Simulation summary

cubic dicesium selenide [Fm-3m] by DFT-r2SCAN => bulk modulus B0 13 GPa
tetragonal NbO4W [I41md] by r2SCAN+U => bulk modulus B0 221 GPa
BN [P63/mmc] by DFT-r2SCAN => bulk modulus B0 130 GPa [observed: bulk modulus 36.7 GPa (h-BN)]
tetragonal Fe2Mo2Ru4SbTiZn2 [I4/mmm] by DFT-r2SCAN => bulk modulus B0 207 GPa
tetragonal GeMn2SiTh [I4mm] by DFT-r2SCAN => bulk modulus B0 102 GPa
VO2(M1) [P21/c], no spin by DFT-r2SCAN => bulk modulus B0 213 GPa [observed: VO2 (monoclinic M1, P21/c): bulk modulus 194 GPa (single crystal, 300 K, single-crystal XRD equation of state)]
cubic perovskite BaNbO3 [Pm-3m] by DFT-r2SCAN => bulk modulus B0 185 GPa
CrV2O6 [Pc] by r2SCAN+U => bulk modulus B0 173 GPa